Computed values

wurtzite-derived Mg₂PN₃ | DD-r2SCANH | calculated band gap: 6.16 eV [lab value: band gap = 5.3 eV (powder, N K-edge X-ray emission and absorption spectroscopy)]
monoclinic AgGa₂Te₃I (Cm) | HSE06 | calculated band gap: 1.33 eV
chalcopyrite MgSiN2 (I-42d) | DD-r2SCANH | calculated band gap: 5.78 eV [lab value: MgSiN2 (wurtzite-type superstructure, orthorhombic, Pna21): band gap = 5.6 eV (powder, X-ray absorption and emission spectroscopy)]
chalcopyrite AgGaS2 (I-42d) | HSE06 | calculated band gap: 2.29 eV [lab value: band gap = 2.7 eV (300 K, thermal gap)]